Simulation summary

formula	symmetry	expt.	theory	V/N [Å3/atom]
CoDySi	P4/nmm	CoDySi (Pnma): volume 16.86 Å³/atom (diffraction)	GGA-PBEsol	16.7